Simulation summary

Q: What does DFT (r2SCAN) give for uranium trisilicide [Pm-3m]?
A: The density of states within about 0.2 eV of the Fermi level is 0.687 states/eV per atom and the mean Fermi velocity is 4.580 10⁵ m/s.

Q: What does PET-OMat-S (machine-learned potential) give for HfTa2W8 [C2/m] (under uniaxial strain of -0.75% in the [001] direction)?
A: The energy relative to the unstrained cell is 0.694 meV/atom and the uniaxial stress, positive in tension is -1.813 GPa.

Q: What does DFT-PBEsol give for Zr2CdAl [P4/mmm]?
A: The elastic Debye temperature is 315.4 K.

Task: estimate the WC result for Mo2Co3Si [P63/mmc].
Answer: density of states within about 0.4 eV of the Fermi level 1.154 states/eV per atom

Q: What does DFT (r2SCAN) give for Ni7Pt2 [P-62m]?
A: The volume is 12 Å³ per atom.

Task: estimate the DFT (r2SCAN) result for MgCd5ZnTe7 [R3m] (under uniaxial strain of +2% in the [11-20] direction).
Answer: mean electron mass 0.11 electron masses

Q: What does DFT (r2SCAN) give for MnCr2TiSe6 [R3]?
A: The volume is 21 Å³ per atom.

Q: What does hybrid DFT (HSE06) give for Co2C [Pbcn]?
A: The energy of formation is 0.6 eV per atom.
When Co2C (orthorhombic, Pnnm) is measured, the formation enthalpy is 4 kcal/mol (298 K).

Q: What does rSCAN give for Ni2Cu2InSn [P-6m2] (remark: doubtful: it includes the strain energy of another functional's geometry)?
A: The energy of formation is 0.0 eV per atom.

Q: What does DFT-PBEsol give for Mg3Pt2Sn4 [C2/m]?
A: The calculated band gap is 0.0 eV.

Q: What does MACE-MPA-0 (machine-learned potential) give for CsCl-type uranium arsenide?
A: The volume is 21 Å³ per atom.
When UAs (Fm-3m) is measured, the volume is 23.96 Å³/atom (diffraction).

Task: estimate the DFT (r2SCAN) result for Al3Cu4 [I4/mmm] (under uniaxial strain of +0.5% in the [001] direction).
Answer: mean transverse strain -0.204 %

Task: estimate the rVV10 result for HfPoSe4 [P2/m].
Answer: hole mass (harmonic mean over directions) 0.325 m_e

Task: estimate the r2SCAN+D3(BJ) result for Cs2SnCl3Br [I4mm].
Answer: energy of formation -1.8 eV per atom

Task: estimate the DFT (r2SCAN) result for MgSnN2 [R-3m].
Answer: volume 11 Å³ per atom

Q: What does rev-vdW-DF2 give for HfSnS2Te2 [Imma]?
A: The volume is 28 Å³ per atom.

Task: estimate the DFT-PBEsol result for Nb5Ni [Cmmm] (under uniaxial strain of +2% in the [001] direction).
Answer: density of states within about 0.2 eV of the Fermi level 1.000 states/eV per atom, energy relative to the unstrained cell 3.311 meV/atom and uniaxial stress, positive in tension 3.389 GPa

Task: estimate the DFT (r2SCAN) result for CsKNaYCl6 [F-43m] (remark: doubtful).
Answer: hole mass (harmonic mean over directions) 1.822 m_e

Task: estimate the hybrid DFT (HSE06) result for In4BP5 [R3m] (remark: doubtful).
Answer: calculated band gap 0.4 eV

Task: estimate the DFT (r2SCAN) result for PdPt2AgO6 [Cmmm] (+1.6% (001) biaxial strain).
Answer: volume 12 Å³ per atom

Task: estimate the r2SCAN+D3(BJ)-ATM result for WC-type molybdenum phosphide.
Answer: volume 14 Å³ per atom
Experimentally, it has a volume of 14.35 Å³/atom (diffraction).

Q: What does rVV10 give for C14N2H6SeS [P1] (external pressure of 1.5 GPa) (remark: without LO-TO splitting)?
A: The top optical phonon is 3156 cm⁻¹.

Q: What does r2SCAN-L give for Cr2PdB2 [Immm] (remark: not the ground state; doubtful: it includes the strain energy of another functional's geometry)?
A: The energy of formation is 0.0 eV per atom.

Task: estimate the rSCAN result for Cu7Sn [Fm-3m].
Answer: energy of formation 0.1 eV per atom